Calculated properties

| compound | space group | system | theory | remark | calculated band gap [eV] | observed |
|---|---|---|---|---|---|---|
| Mn4Pd3Ni | Fmmm | - | DFT-HSE06 | - | 0.00 | - |
| LiSr4Bi3O12 | Im-3m | - | TASK | - | 1.66 | - |
| AgInSn | R3m | - | HSE12s | - | 0.00 | - |
| Co3Pt2Ni4 | C2/m | - | DFT-HSE06 | - | 0.00 | - |
| KHgTlTe(110) surface | F-43m | 5.7 Å film | DFT-PBEsol | doubtful: the cells may differ in a second way, such as a distortion that only some of them made, so their differences needn't come from the stated change | 1.17 | - |
| Hf2Ge | I4/mcm | (101) surface, 10.2 Å film | DFT-HSE06 | - | 0.00 | bulk Hf2Ge (I4/mcm): band gap = 0 eV (metallic, no gap) |
| Au3CuIn | - | (100)-oriented film, about 8 Å thick (on the ordered crystal's own axes), with Sn for the outermost In | DFT-HSE06 | - | 0.00 | - |
| ScTiPd3Au4 | Cm | - | DFT-HSE06 | - | 0.00 | - |
| BeZnS2(11-20) surface | Cm | 7.2 Å film | DFT (LDA) | - | 3.07 | - |
| NbMoPt4 | Pmmm | (110) surface, 9.1 Å film | TASK | - | 0.00 | - |
| Ag7Cu2 | P-1 | - | DFT-PBEsol | - | 0.00 | - |
| KLiTe | P4/nmm | - | r2SCAN+D3(BJ) | - | 3.22 | - |
| CsVN2 | I4_1/amd | - | WC | - | 0.55 | - |
| BaH2TeO2F4(100) surface | Pmn2_1 | 16.4 Å film | DFT-HSE06 | - | 6.38 | bulk BaH2TeO2F4 (Pmn21): optical gap = 5.9 eV |
| SnSi3C2Ge2 | P3m1 | - | DFT-PBEsol | - | 0.00 | - |
| ScHfZr2 | Pnma | - | DFT-PBEsol | - | 0.00 | - |
| BaSr2Zn | - | (110)-oriented film, about 8 Å thick (on the ordered crystal's own axes), with K for the outermost Ba | DFT-HSE06 | - | 0.00 | - |
| W3CrB4(100) surface | Imm2 | 7.7 Å film | DFT-r2SCAN | - | 0.00 | - |
| BaBeAsH | P3m1 | - | DFT-HSE06 | - | 2.14 | - |
| InAl4As3Sb2(010) surface | Cm | 8.4 Å film | HSE12 | - | 1.81 | - |
| LaSc5Al4 | P4/mmm | - | r2SCAN+SOC | - | 0.00 | - |
| LuS2 | C2/m | - | DD-RSH-CAM | - | 3.25 | - |
| InGa3Al4Sb8 | C2 | - | DFT-HSE06 | - | 1.00 | - |
| ScWO4 | Cmmm | - | MS-PBEl | - | 0.00 | - |